{"compound": "strontium orthostannate", "space_group": "Cmce", "measured": "optical gap = 4.6 eV (roughly, at an unstated temperature, by optical absorption)", "method": "DD-RSH-CAM", "theoretical largest Eg near the Fermi energy [eV]": 6.211, "theoretical energy of the lowest unoccupied state relative to the highest occupied state [eV]": 6.211}
{"compound": "MgRu2Al3", "space_group": "P4/mmm", "system": "(101) slab, 11.7 Å slab", "method": "SG4", "remark": "doubtful: it includes the strain energy of another functional's geometry", "E_surf [J m-2]": 2.43}